Formula	Symmetry	System	Functional	Average volume per atom [Å^3/atom]	measured
Co1 Pb1	No. 221	-	PBEsol	17.1	-
B2 Fe5 Si1	No. 140	-	PET-OMat-S (machine-learned potential)	9.7	-
Ba1 Cu1 Sb1	No. 194	at 1 GPa	r2SCAN	28.7	-
M'-YTaO4	P2/c	-	r2SCAN	12.3	volume = 12.22 Å³/atom (diffraction)
chalcopyrite CuInS2	I-42d	-0.75% uniaxial strain along [110]	CHGNet 0.3.0 (machine-learned potential)	21.7	unstrained CuInS2 (I-42d): volume = 21.22 Å³/atom (diffraction)
Cr4 Mg1 Ni1 O8	No. 216	+1.2% biaxial strain in the (111) plane	PET-OMat-S (machine-learned potential)	11.0	-
cubic calcium titanium trioxide	-	at 12 GPa	rigid-ion Morse (force field)	10.7	CaTiO3 (Pnma) at ambient pressure: volume = 11.18 Å³/atom (298 K, diffraction)
low quartz (silicon(IV) oxide)	-	-	rigid-ion Morse (force field)	12.7	volume = 12.56 Å³/atom (298 K, diffraction)
O6 Ti1 Zr2	No. 139	-	PBEsol	10.3	-
Sc2Mg	P63/mmc	-	PBEsol	23.3	-
InGaP2	R3m	-1% biaxial strain in the (0001) plane	CHGNet 0.3.0+D3(BJ) (machine-learned potential)	22.3	-
ordered GaP0.25As0.75	No. 6	at 0.5 GPa	GFN1-xTB (tight binding)	23.4	-